Computed values

## SnVS4 [P-3m1]
vdW-DF results
elastic constant C44: 5.74 GPa
maximum atom-resolved spin moment: 1.348 Bohr magnetons

## Al6CuCoMo [I4mm]
PET-OMat-S (machine-learned potential) results
GH: 32.86 GPa
E_VRH: 88.90 GPa
elastic constant C11: 124.2 GPa
elastic constant C12: 97.06 GPa
elastic constant C13: 80.65 GPa
elastic constant C33: 140.8 GPa

## Sn2PbBaO6 [P4/mmm]
MACE-MPA-0 (machine-learned potential) results
lowest q = 0 optical phonon frequency ν_opt (minus sign if imaginary): -95.10 1/cm

## AlGaN2 [P3m1]
LDA (VWN) results
calculated band-gap energy: 2.71 eV

## SnFeOs2 [Fm-3m]
WC results
electronic density of states near the Fermi level (within about 0.2 eV): 0.893 states/eV per atom
mean Fermi speed: 2.954 10⁵ m/s
electron spin polarization in an energy window around EF: 24.17 %
maximum atom-resolved spin moment: 2.880 Bohr magnetons

## alpha-cristobalite SiO2
MACE-MPA-0 (machine-learned potential) results
formation energy: -2.98 eV per atom
experiment: formation enthalpy = -908.3 kJ/mol (298 K)

## MoW [R3], +0.5% uniaxial strain along [1-100]
EAM (force field) results
strain energy Es: 0.390 meV per atom
uniaxial stress (+ tensile, − compressive): 1.508 GPa

## Te2MoO9 [Cmmm]
DFT (PBEsol) results
remark: doubtful
directionally averaged hole effective mass (harmonic mean): 1.552 m_0

## TiCo2Be [Fm-3m], +2.25% biaxial strain in the (110) plane, other dimensions held
DFT (PBEsol) results
remark: doubtful
electronic density of states near the Fermi level (within about 0.2 eV): 0.186 states/eV per atom

## WSiO4 [I41md]
DFT (PBEsol) results
formation energy: -2.18 eV per atom

## MnCdSe2 [R-3m], +2.4% biaxial strain in the (0001) plane, other dimensions held
DFT (PBEsol) results
calculated band-gap energy: 0.00 eV

## NaPF6 [Fm-3m]
MACE-MPA-0 (machine-learned potential) results
atomic volume: 15.5 Å^3/atom
experiment: volume = 13.79 Å³/atom (diffraction)

## Bi3SbS3Te3 [R3m]
PBE+D3(BJ) results
unit-cell edge length a: 4.161 angstrom
c: 57.42 angstrom
ρ: 7.103 g cm⁻³
average nearest-neighbor distance ⟨dNN⟩: 2.914 angstrom
shortest bond length from Bi to its first coordination sphere: 2.752 angstrom
distance from Bi to its farthest first-shell neighbor: 3.214 angstrom

## NbAlSr2O6 [P4/mmm]
MACE-MPA-0 (machine-learned potential) results
GH: 97.30 GPa
E_VRH: 242.2 GPa
elastic constant C11: 316.9 GPa
elastic constant C12: 94.00 GPa
elastic constant C13: 95.08 GPa
elastic constant C33: 235.3 GPa

## marcasite FeTe2 [Pnnm]
DFT (PBE) results
distance from Te to its farthest first-shell neighbor: 2.569 angstrom

## B1 InN, started as Pmmn
PBE+D3 results
remark: doubtful: it includes the strain energy of another functional's geometry
formation energy: 0.24 eV per atom
experiment: InN (wurtzite, P63mc): formation enthalpy = -4.6 kcal/mol (298 K)

## Zn2Cd3Mg3S8 [C2/m], at 3 GPa
HSE06@PBE results
calculated band-gap energy: 1.72 eV

## PtSnSe4, freestanding sheet
SCAN results
ionisation energy: 5.80 eV

## NbTiC [R3m]
DFT (PBE) results
electronic density of states near the Fermi level (within about 0.2 eV): 0.755 states/eV per atom
mean Fermi speed: 3.234 10⁵ m/s

## Janus SnSSe, at 1 GPa
PBE0@PBE results
calculated band-gap energy: 1.98 eV
experiment: SnSSe (alloy, P-3m1): band gap = 1.59 eV (nanostructure, diffuse reflectance)

## Sc2Ge2Se5 [P-3m1]
r2SCAN+rVV10 results
directionally averaged hole effective mass (harmonic mean): 0.487 m_0

## MoSTe [R3m]
HSE06@PBE results
calculated band-gap energy: 0.75 eV

## FeNi3 [R-3m], +1% biaxial strain in the (11-20) plane
DFT (PBEsol) results
c: 24.42 angstrom
ρ: 8.999 g cm⁻³
average nearest-neighbor distance ⟨dNN⟩: 2.443 angstrom
shortest bond length from Fe to its first coordination sphere: 2.443 angstrom
distance from Fe to its farthest first-shell neighbor: 2.488 angstrom
relative change in the (11-20) interplanar spacing: -0.686 %

## β-Si3N4 [P63/m], started as P63
DFT (PBEsol) results
GH: 118.4 GPa
E_VRH: 305.5 GPa
elastic constant C11: 409.6 GPa
elastic constant C12: 191.5 GPa
elastic constant C13: 113.2 GPa
experiment: shear modulus = 123 GPa (β), Young's modulus = 303 GPa (ceramic, 300 to 1260 K, hot-pressed, mean over range), C11 = 438 GPa (β, gas-pressure sintered polycrystal, single-crystal constants derived from X-ray elastic constants via Kröner model, X-ray diffraction), C12 = 195 GPa (β, single crystal), C13 = 120 GPa (β)

## Ge6STe5 [P1], +1% biaxial strain in the (001) plane
PW91 results
directionally averaged hole effective mass (harmonic mean): 0.173 m_0

## SnSi6C7 [I-4m2]
GFN1-xTB (tight binding) results
conduction-band effective mass: 0.44 m_0

## ZrTi2HfSi4 [Pmmm]
LAK results
electronic density of states near the Fermi level (within about 0.2 eV): 0.478 states/eV per atom

## TiSrO3 [R3m]
DFT (PBEsol) results
remark: doubtful
calculated minimum direct energy gap: 2.297 eV
experiment: TiSrO3 (cubic perovskite, Pm-3m): smallest direct gap = 3.75 eV (Γ-Γ)

## PdCrO2 [C2/m], -2.25% biaxial strain in the (010) plane
DFT (PBE) results
atomic volume: 11.1 Å^3/atom

## CuSr2O4 [I4/mmm], +1.5% uniaxial strain along [001]
vdW-DF results
remark: doubtful
electronic density of states near the Fermi level (within about 0.2 eV): 0.610 states/eV per atom

## ZrHfSe4 [P-4m2]
r2SCAN+D3(BJ)+SOC results
atomic volume: 23.6 Å^3/atom

## beta-GaSe [P63/mmc]
PBE+D3(BJ) results
formation energy: -0.56 eV per atom
experiment: GaSe (phase not stated): formation enthalpy = -161.2 kJ/mol